Simulation summary

With DFT-PBEsol, we obtain for Ba3P2Se8 (space group R-3m) (remark: without LO-TO splitting) a highest zone-center phonon of 437 cm-1.

Calculations on Ca4Zn (space group I4/mmm) with DFT (r2SCAN) (remark: without LO-TO splitting) yield a highest zone-center phonon of 175 cm-1.

With r2SCAN+rVV10, we obtain for HfPt4S10 (space group C2/m) (on the lattice of HfSn4S10) (remark: without LO-TO splitting) a highest zone-center phonon of 341 cm-1.

With DFT-PBEsol, we obtain for Ca2CuAl7 (space group P4mm) (remark: without LO-TO splitting) a highest zone-center phonon of 404 cm-1.

Calculations on ordered GaP0.5As0.25Sb0.25 (space group P3m1) (+1% uniaxial strain along [1-100]) with PET-OMat-S (machine-learned potential) (remark: without LO-TO splitting) yield a highest zone-center phonon of 341 cm-1.

Calculations on WReS3Te (space group P3m1) (+2.25% shear strain between [0001] and [1-100]) with rVV10 (remark: without LO-TO splitting) yield a highest zone-center phonon of 405 cm-1.

In the lab, MgWO4 (P2/c) shows a highest zone-centre phonon of 917 cm⁻¹ (Raman spectroscopy). Calculations on MgWO4 (space group I41/a) with DFT (r2SCAN) (remark: without LO-TO splitting) yield a highest zone-center phonon of 905 cm-1.

With rVV10, we obtain for ZrSnPtS6 (space group P3m1) (+0.75% shear strain between [1-100] and [0001]) (remark: without LO-TO splitting) a highest zone-center phonon of 339 cm-1.